MS2 predicts that Ti6N [P-31m] (+1.5% biaxial strain in the (0001) plane, other dimensions held) has a density of states within about 0.2 eV of the Fermi level of 0.762 states/eV per atom. DFT-LDA predicts that monoclinic TiVGe<sub>2</sub>Si<sub>2</sub> [C2, #5] has a density of states within about 0.2 eV of the Fermi level of 0.378 states/eV per atom. DFT-LDA predicts that rhombohedral In<sub>2</sub>CoNiSb<sub>2</sub> [R3m, #160] has a density of states within about 0.2 eV of the Fermi level of 0.397 states/eV per atom. DFT-LDA predicts that rhombohedral ZrCdNAs [R-3m, #166] has a density of states within about 0.2 eV of the Fermi level of 0.194 states/eV per atom. vdW-DF3-opt2 predicts that trigonal Ge<sub>3</sub>S<sub>3</sub>Se<sub>2</sub>Te [P3m1, #156] has a density of states within about 0.2 eV of the Fermi level of 0.308 states/eV per atom. HSE predicts that rhombohedral BaRhZn<sub>2</sub> [R3m, #160] has a density of states within about 0.2 eV of the Fermi level of 0.442 states/eV per atom and a mean Fermi velocity of 4.489 10⁵ m/s. WC gives orthorhombic AgCu<sub>5</sub> [Cmmm, #65] a density of states within about 0.2 eV of the Fermi level of 0.303 states/eV per atom. DFT-LDA gives tetragonal Ir<sub>4</sub>Ga<sub>3</sub>Ge [P4/mmm, #123] a density of states within about 0.2 eV of the Fermi level of 0.617 states/eV per atom. r²SCAN+rVV10 gives gamma′-trinickel aluminide ((110) biaxial strain, ε<sub>∥</sub> = +3.6%, ε<sub>⊥</sub> = 0) a density of states within about 0.2 eV of the Fermi level of 0.621 states/eV per atom, a mean Fermi velocity of 2.924 10⁵ m/s, a spin polarisation near the Fermi level of -63.17 % and a largest spin moment on one atom of 0.351 μB. Experiment gives unstrained Ni3Al (cubic Cu3Au type (L1_2), Pm-3m) an ordered moment of 0.075 μB (for Ni, magnetisation). WC predicts that cubic PdAg<sub>3</sub> [Pm-3m, #221] (remark: doubtful) has a density of states within about 0.2 eV of the Fermi level of 0.264 states/eV per atom. r²SCAN predicts that monoclinic ZnPt<sub>2</sub>Si<sub>2</sub> [C2/m, #12] (lattice fixed to that of MgPt<sub>2</sub>Si<sub>2</sub>) has a density of states within about 0.2 eV of the Fermi level of 0.331 states/eV per atom, a Drude plasma energy (mean over directions) of 4.370 eV and a resistivity times mean free path, ρλ (mean over directions) of 16.09 10⁻¹⁶ Ω m². DFT-LDA gives tetragonal Nb<sub>2</sub>MoRu<sub>4</sub>Ag [P4/mmm, #123] a density of states within about 0.2 eV of the Fermi level of 0.800 states/eV per atom. LDA (VWN) predicts that hexagonal BaNi<sub>3</sub>Cu<sub>2</sub> [P6/mmm, #191] has a density of states within about 0.2 eV of the Fermi level of 0.875 states/eV per atom. DFT-LDA predicts that cubic HfOsCoGa [F-43m, #216] has a density of states within about 0.2 eV of the Fermi level of 0.246 states/eV per atom and a mean Fermi velocity of 2.552 10⁵ m/s. r²SCAN gives tetragonal As<sub>2</sub>O<sub>2</sub>Te [I4/mmm, #139] a density of states within about 0.2 eV of the Fermi level of 0.131 states/eV per atom. r²SCAN+SOC predicts that orthorhombic TiTa<sub>2</sub>Mo<sub>3</sub> [Cmm2, #35] has a density of states within about 0.2 eV of the Fermi level of 0.978 states/eV per atom. r²SCAN-L gives W3Se4Te2 [P-3m1] a density of states within about 0.2 eV of the Fermi level of 0.311 states/eV per atom. MS-PBEl gives cubic Ti<sub>3</sub>Rh [Pm-3n, #223] (lattice fixed to that of Ti<sub>3</sub>Au) a density of states within about 0.2 eV of the Fermi level of 1.487 states/eV per atom. r²SCAN+SOC gives orthorhombic nickel monotelluride [Cmcm, #63] (lattice fixed to that of PtTe) a density of states within about 0.2 eV of the Fermi level of 0.788 states/eV per atom and a mean Fermi velocity of 3.895 10⁵ m/s. GGA-PBEsol gives LaNi4Al [Cmmm] a density of states within about 0.2 eV of the Fermi level of 0.467 states/eV per atom, a Drude plasma energy (mean over directions) of 3.280 eV and a resistivity times mean free path, ρλ (mean over directions) of 19.84 10⁻¹⁶ Ω m². r²SCAN predicts that Sr2AgSi [Amm2] has a density of states within about 0.2 eV of the Fermi level of 0.578 states/eV per atom, a mean Fermi velocity of 3.402 10⁵ m/s, a Drude plasma energy (mean over directions) of 2.724 eV and a resistivity times mean free path, ρλ (mean over directions) of 27.42 10⁻¹⁶ Ω m². DFT-LDA predicts that tetragonal LaYPt<sub>2</sub>B<sub>2</sub>N<sub>2</sub> [P4mm, #99] has a density of states within about 0.2 eV of the Fermi level of 0.276 states/eV per atom. AM05 predicts that tetragonal SrIrNiB<sub>2</sub> [I-4m2, #119] has a density of states within about 0.2 eV of the Fermi level of 0.397 states/eV per atom. WC gives Ga2Al3PBi4 [R3m] (on the lattice of Ga2Al3PSb4) a density of states within about 0.2 eV of the Fermi level of 0.059 states/eV per atom.